DFT results

Calculations on the (101̄0) facet of delafossite CuRhO₂ in R3̄m (5.3 Å film) with DFT-PBEsol yield a theoretical band gap of 0.00 eV. In the lab, CuRhO2 (R-3m) shows an optical gap of 1.9 eV (roughly, at an unstated temperature, by diffuse reflectance, on a powder).
Calculations on the (100) facet of AgPt₃Au₂ in C2 (4.6 Å film) with rev-vdW-DF2 yield a theoretical band gap of 0.00 eV.